Within HSEsol, EuO [Fm-3m] is found to have a total magnetic moment per atom of 3.50 μ_B/atom. When it is measured, the saturation moment per atom is 3.52 μB.
cubic NH4Cl [No. 215] was studied in revTPSS, where its lattice parameter along the a axis equals 3.864 Å.
Within LAK, K2Ce(PO4)2 [I41/amd] is found to have a calculated band gap Eg of 1.77 eV. Experimentally, K2Ce(PO4)2 (P21/c) has a band gap of 2.46 eV (optical absorption).
cubic lithium palladium boride Li2Pd3B [No. 212] was studied in DFT-r2SCAN, where its atomization energy per atom equals 4.05 eV atom⁻¹.